Compound; Symmetry; System; Theory; Remark; Calculated E_g [eV]; experiment
InAl₄P₃Bi₂; R3m; -; GGA-PBEsol; -; 0.0; -
InHgPSe; R3m; -; QSGW; -; 0.8; -
Zn₂SSe; C2; -; HSE06 hybrid DFT; -; 2.8; -
AuPtRhY; Pmmm; -; HSE06 hybrid DFT; -; 0.0; -
MoPd3; Pmmn; -; HISS; -; 0.0; -
TaIrNiAl; R3m; -; N12; -; 0.0; -
BaSrSi; F-43m; -; M05-2X; -; 2.2; -
MoV₂Si; Ama2; -; optB88-vdW; -; 0.0; -
Cd₄ScZr₃; I4mm; on the lattice of Zr3ScAu4; r2SCAN meta-GGA; -; 0.0; -
ZnPt₂Au; I-4m2; -; HSE06 hybrid DFT; -; 0.0; -
Pd₂Ti; I4/mmm; +3% uniaxial strain along [100], other dimensions held; LAK; -; 0.0; -
2H-SnS2; P-3m1; at 4.5 GPa; rMS-RPBEl; -; 1.3; SnS2 (hexagonal, P-3m1) at ambient pressure: band gap = 2.3 eV
NiAs-type TiAs; -; +4.5% shear strain between [11-20] and [1-100]; HSE12s; -; 0.0; -
TiV5W2; I4/mmm; -; HSE06 hybrid DFT; -; 0.0; -
GaB₃N₂As₂; Imm2; on the lattice of GaB3N2P2; HSE06+D3(BJ); -; 0.9; -
Sr4MgS5; I4/mmm; -; rSCAN; -; 2.7; -
B₂NAs; P-4m2; +1.6% uniaxial strain along [001], other dimensions held; CAM-B3LYP; -; 3.9; -
ThHfBr₈; I-4m2; on the lattice of HfThCl8; CAM-B3LYP+SOC; -; 6.2; -
La2Rh4NiPdB2; I4/mmm; +1.5% uniaxial strain along [001]; HSE06 hybrid DFT; -; 0.0; -
In₃B₃AlAs₇; R3m; -; HSE06 hybrid DFT; doubtful: the k-mesh, or the interpolation on it, may be too coarse; 0.0; -
ScGaCu₂Te₄; I-4; on the lattice of Cu2GaAlTe4; HSE06 hybrid DFT; -; 1.5; -
IrTaGe; P-6m2; -; HISS+SOC; -; 0.0; IrTaGe (cubic half-Heusler (LiAlSi-type), F-43m): band gap = 1.64 eV (ceramic, 300 K, UV-vis diffuse reflectance)
vacancy-ordered double perovskite Cs2HfBr6; Fm-3m; started as Fm-3m; HSE06 hybrid DFT; -; 4.4; -
AgGeSiAsP₂; P1; -; HSE06 hybrid DFT; doubtful; 0.2; -